DFT results

Crystal; Symmetry; experimental value; Method; Result
SrHg; Pm-3m; -; DFT (PBE); "elastic constant C44 17.35 GPa; Poisson's ratio (Hill average) 0.269; longitudinal speed of sound in a polycrystal 2.549 km/s; transverse speed of sound in a polycrystal 1.433 km/s; elastic Debye temperature 148.8 K"
rocksalt lanthanum monotelluride; -; -; DFT (LDA); "elastic constant C44 7.56 GPa; Poisson's ratio (Hill average) 0.338"
In2GaAs3; P3m1; -; DFT (r2SCAN); "elastic constant C44 28.52 GPa; Poisson's ratio (Hill average) 0.276; Vickers hardness (empirical estimate) 4.762 GPa; longitudinal speed of sound in a polycrystal 4.323 km/s; transverse speed of sound in a polycrystal 2.405 km/s; elastic Debye temperature 267.1 K"
TaMoC2; P-3m1; -; PET-OMAD-S (machine-learned potential); "elastic constant C44 223.7 GPa; Poisson's ratio (Hill average) 0.237; longitudinal speed of sound in a polycrystal 7.148 km/s; transverse speed of sound in a polycrystal 4.198 km/s; elastic Debye temperature 627.1 K"
CdSnPAs; R3m; -; PBE+D3(BJ); elastic constant C44 16.23 GPa
ilmenite-type zinc metasilicate; -; -; rigid-ion Morse (force field); elastic constant C44 64.24 GPa
B1 thorium(IV) carbide; -; Debye temperature = 262 K (calorimetric, heat capacity); DFT (PBEsol); "elastic constant C44 78.38 GPa; Poisson's ratio (Hill average) 0.272; longitudinal speed of sound in a polycrystal 4.727 km/s; transverse speed of sound in a polycrystal 2.644 km/s; elastic Debye temperature 330.7 K"
MnFeSi4; I422; -; MACE-MPA-0 (machine-learned potential); "elastic constant C44 46.77 GPa; Poisson's ratio (Hill average) 0.287; longitudinal speed of sound in a polycrystal 6.840 km/s; transverse speed of sound in a polycrystal 3.736 km/s; elastic Debye temperature 533.8 K"